Calculated properties

Compound  Space group  System  Functional  Volume [Å³/atom]  lab value
C18H10Cl2O2S2  P-1, no. 2  -  r²SCAN+D3(BJ)  11.0  volume = 11.20 Å³/atom (130 K, diffraction)
Cu3DyB2  P6/mmm, no. 191  -  PET-OMat-S (machine-learned potential)  12.0  -
ZnRu2W  P4/mmm, no. 123  -  r²SCAN-L  14.4  -
CdZn  Pm-3m  -  PBEsol+D3(BJ)  16.8  -
SnIn2Ni5  I4/mmm, no. 139  -  PBEsol  13.8  -
C12H4I4O2S4  P-1  -  HSE06+D3(BJ)  16.6  volume = 17.76 Å³/atom (300 K, diffraction)
Zn2SSe  Cm, no. 8  -  Stillinger-Weber (force field)  21.3  -
AlTaK2O6  I4/mmm, no. 139  -  r²SCAN+D3(BJ)-ATM+SOC  11.8  -
Hf2Mg2SbAs  Cmcm, no. 63  +1% (001) biaxial strain  HSE06  22.0  -
GaIn2Mg3Ba3  P-62m, no. 189  -  r2SCAN  32.7  -
AgSr5  P4/mmm, no. 123  +1% (100) biaxial strain  HISS  49.3  -
Ni5CuSb2  R3m  R3m order with 75% unlike pairs  r2SCAN  13.1  -
Sn3Te4  P21/c  -  r²SCAN+rVV10  32.9  -
Zn7S5SeTe  R3m, no. 160  uniaxial [0001] strain of +1.5%  HSE06  21.8  -
HfCdF6  R-3, no. 148  -  PBEsol  18.5  -
PbSnSeTe  R3m, no. 160  -  r²SCAN+rVV10  30.3  -
Li3La3Pd2PtSi3  Imm2  -  r2SCAN  19.1  -
PtCo4Ni3  Pmm2  -2% biaxial strain in the (010) plane  EAM (force field)  11.3  -
CuPtCo4  Pmm2, no. 25  -  r2SCAN  11.8  -
Co4Mn3  I4/mmm, no. 139  -  MEAM (force field)  11.3  -
K2NiF4-type Ca2GeO4  I4/mmm  +0.75% biaxial strain in the (100) plane  CHGNet 0.3.0 (machine-learned potential)  12.2  unstrained Ca2GeO4 (Pnma): volume = 14.46 Å³/atom (295 K, diffraction)
RuZrSb  P31m, no. 157  -  r2SCAN  19.2  -
Sn2Nb  Fddd, no. 70  P = 2 GPa  r2SCAN  22.1  Sn2Nb (Fddd) at ambient pressure: volume = 22.12 Å³/atom (diffraction)
Ge6Se5Te  C2/m, no. 12  -  BEEF-vdW  25.3  -